Compound & Space group & Theory & Remark & ΔE$_{f}$ [eV atom⁻¹] & expt. \\
\hline
triclinic Pb$_{2}$SSe & P-1, #2 & LDA & doubtful: it includes the strain energy of another functional's geometry & -0.55 & - \\
orthorhombic magnesium zinc sulfide (MgZn$_{2}$S$_{3}$) & Imm2, #44 & SevenNet-l3i5 (machine-learned potential) & - & -1.01 & - \\
monoclinic ZrSi$_{3}$O$_{8}$ & P2/m, #10 & TPSS & doubtful: it includes the strain energy of another functional's geometry & -2.78 & - \\
tetragonal intermetallic CuIn$_{4}$ & I4/mmm, #139 & r²SCAN & - & 0.06 & - \\
L12 PtCu$_{3}$ & - & LDA & - & -0.13 & formation enthalpy -43.2 kJ/mol \\
cubic intermetallic Ni$_{2}$WSn & Fm-3m, #225 & PBEsol & - & 0.19 & - \\
monoclinic Mg$_{2}$C$_{2}$O$_{3}$S$_{3}$ & C2, #5 & SevenNet-l3i5 (machine-learned potential) & - & -1.06 & - \\
orthorhombic HfGeSn$_{2}$O$_{8}$ & Pmm2, #25 & PBE & doubtful: it includes the strain energy of another functional's geometry & -1.79 & - \\
orthorhombic GaAl$_{2}$N$_{2}$As & Imm2, #44 & r²SCAN & - & -0.82 & - \\
NdMn4Co8 & I4/mmm & PBE & - & 0.05 & - \\
monoclinic yttrium scandium indium nitride (Y$_{6}$ScInN$_{8}$) & C2/m, #12 & RPBE & doubtful: it includes the strain energy of another functional's geometry & -1.29 & - \\
tetragonal silver indium silicide (AgInSi) & I4mm, #107 & r²SCAN+rVV10 & doubtful: it includes the strain energy of another functional's geometry & 0.37 & - \\
orthorhombic hafnium zirconium titanium selenide (HfZrTi$_{2}$Se$_{8}$) & Cmm2, #35 & PBE & - & -1.07 & - \\
monoclinic SbGaAs$_{2}$ & Pm, #6 & PET-OMAD-S (machine-learned potential) & - & 0.01 & - \\
monoclinic SnGeSb$_{8}$Se$_{14}$ & P2/m, #10 & PET-OMat-S (machine-learned potential) & doubtful: it includes the strain energy of another functional's geometry & -0.26 & - \\
monoclinic YBiH$_{2}$O$_{4}$ & Pm, #6 & MACE-MPA-0 (machine-learned potential) & - & -2.05 & - \\